Simulation summary

- α-Cu₃V₂O₈ [P1̄], niobium-on-vanadium substitution (Nb_{V}), 1 in 4: DFT-HSE06 calculated widest band gap in the vicinity of the Fermi level 2.848 eV, calculated energy gap between occupied and unoccupied states 2.848 eV, total spin moment per cell 6 Bohr magnetons, largest on-site spin moment 0.758 Bohr magnetons [measured: undoped Cu3V2O8 (P-1): band gap 2.18 eV (powder, diffuse reflectance)]
- scheelite-type LaAsO₄: DFT-PBEsol calculated widest band gap in the vicinity of the Fermi level 4.107 eV, calculated energy gap between occupied and unoccupied states 4.107 eV
- ordered In₀.₂₅Al₀.₇₅N [P2₁], silicon-on-nitrogen substitution (Si_{N}) (site 1 of 4), 1 in 16: GW (G0W0 from r2SCAN) (remark: doubtful) calculated widest band gap in the vicinity of the Fermi level 1.317 eV
- wurtzite zinc sulphide, substitutional B on the Zn site, 1-in-18 replacement: HSE12s calculated widest band gap in the vicinity of the Fermi level 3.332 eV, calculated energy gap between occupied and unoccupied states 0.000 eV [measured: undoped ZnS (2H, P63mc): band gap 3.91 eV (2 K, gap at Gamma)]
- ordered Ga₀.₂₅Al₀.₇₅As₀.₂₅Sb₀.₇₅ [Amm2], neutral gallium-site vacancy (V_{Ga}), 32-atom cell: TASK calculated widest band gap in the vicinity of the Fermi level 1.017 eV, calculated energy gap between occupied and unoccupied states 0.000 eV
- CdZn2O3 [I-4m2]: HSEsol calculated widest band gap in the vicinity of the Fermi level 1.592 eV, calculated energy gap between occupied and unoccupied states 1.592 eV
- RbScS2O8 [P-3], neutral H interstitial, 36-atom cell: DFT-HSE06 (remark: doubtful: the cells may differ in a second way, such as a distortion that only some of them made, so their differences needn't come from the stated change) calculated widest band gap in the vicinity of the Fermi level 6.087 eV, calculated energy gap between occupied and unoccupied states 6.087 eV
- ordered Na₀.₅Li₀.₅SnBr₃ [R3], gallium-on-tin substitution (Ga_{Sn}) (site 1 of 2), 1 in 6: DFT-r2SCAN calculated widest band gap in the vicinity of the Fermi level 1.731 eV, calculated energy gap between occupied and unoccupied states 0.842 eV
- Li₂O (lithium oxide) [Fm3̄m], tin-on-lithium substitution (Sn_{Li}), 1 in 16: DFT-HSE06 calculated widest band gap in the vicinity of the Fermi level 1.208 eV, calculated energy gap between occupied and unoccupied states 1.006 eV, total spin moment per cell 1 Bohr magnetons, largest on-site spin moment 0.145 Bohr magnetons [measured: undoped Li2O (Fm-3m): optical gap 6.6 eV (optical absorption)]
- β-Lu₂Si₂O₇, beryllium-on-silicon substitution (Be_{Si}), 1 in 6: r2SCAN0 calculated widest band gap in the vicinity of the Fermi level 3.467 eV, calculated energy gap between occupied and unoccupied states 3.253 eV, total spin moment per cell 2 Bohr magnetons, largest on-site spin moment 0.739 Bohr magnetons [measured: undoped Lu2Si2O7 (C2/m): optical gap 7.15 eV (10 K, exciton peak in synchrotron VUV luminescence excitation)]
- In2Ga2SSe3 [P1], neutral Se vacancy (site 4 of 6), 32-atom cell: GW (G0W0 from r2SCAN) calculated widest band gap in the vicinity of the Fermi level 1.249 eV, calculated energy gap between occupied and unoccupied states 1.249 eV
- CdSnGe₂O₇ [Imma], neutral tin antisite on the cadmium site (Sn_{Cd}), 44-atom cell: SCAN calculated widest band gap in the vicinity of the Fermi level 0.816 eV, calculated energy gap between occupied and unoccupied states 0.468 eV
- Ca₂SnO₄ (calcium tin oxide) [Pbam], zirconium-on-tin substitution (Zr_{Sn}), 1 in 4: r2SCAN+D3(BJ)-ATM calculated widest band gap in the vicinity of the Fermi level 3.569 eV, calculated energy gap between occupied and unoccupied states 3.569 eV [measured: undoped Ca2SnO4 (Pbam): band gap 5.05 eV]
- ZnAl₂O₄ spinel, rhodium-on-aluminum substitution (Rh_{Al}), 1 in 8: M08-HX calculated widest band gap in the vicinity of the Fermi level 8.078 eV, calculated energy gap between occupied and unoccupied states 8.078 eV
- tetragonal SiS2 [I-42d]: DFT-HSE06 calculated widest band gap in the vicinity of the Fermi level 4.200 eV, calculated energy gap between occupied and unoccupied states 4.200 eV
- M'-type GdTaO₄: DFT-HSE06 calculated widest band gap in the vicinity of the Fermi level 5.619 eV, calculated energy gap between occupied and unoccupied states 5.619 eV, largest on-site spin moment 6.843 Bohr magnetons
- CuAlCl4 [I-4]: DFT (LDA) calculated widest band gap in the vicinity of the Fermi level 2.583 eV, calculated energy gap between occupied and unoccupied states 2.583 eV [measured: CuAlCl4 (P-42c): optical gap 4.3 eV (powder, diffuse reflectance edge)]
- CuIrS₂ (copper iridium sulfide) [P2₁/m], neutral sulfur-site vacancy (V_{S}) (site 2 of 2), 32-atom cell: DFT-HSE06 calculated widest band gap in the vicinity of the Fermi level 1.884 eV, calculated energy gap between occupied and unoccupied states 1.884 eV
- K5CoSeO2 [P4/mmm]: r2SCAN50 (remark: doubtful) calculated widest band gap in the vicinity of the Fermi level 4.005 eV
- SnGe3Si6 [Cm]: DFT-r2SCAN (remark: doubtful: the k-points may have missed a band edge, or a crossing of bands) calculated widest band gap in the vicinity of the Fermi level 0.361 eV, calculated energy gap between occupied and unoccupied states 0.361 eV
- ordered Cd₀.₂₅Zn₀.₇₅Se [Cm], magnesium-on-zinc substitution (Mg_{Zn}) (site 1 of 3), 1 in 12: r2SCAN+D4 calculated widest band gap in the vicinity of the Fermi level 1.644 eV, calculated energy gap between occupied and unoccupied states 1.644 eV [measured: Cd0.25Zn0.75Se (alloy, F-43m): band gap 2.46 eV (film, 15 K, photoluminescence)]
- ordered Sn₀.₃₁₂₅Ge₀.₆₂₅Si₀.₀₆₂₅ [P3m1]: M06-2X (remark: doubtful) calculated widest band gap in the vicinity of the Fermi level 1.098 eV, calculated energy gap between occupied and unoccupied states 1.098 eV
- AgAlO2 [Pna21]: optPBE-vdW calculated widest band gap in the vicinity of the Fermi level 0.899 eV, calculated energy gap between occupied and unoccupied states 0.899 eV [measured: band gap 2.8 eV (powder)]
- MgZnSe2 [Cm], under +0.8% of biaxial strain in the (10-10) plane ({211} on the underlying cubic axes): DFT-HSE06 calculated widest band gap in the vicinity of the Fermi level 2.706 eV, calculated energy gap between occupied and unoccupied states 2.706 eV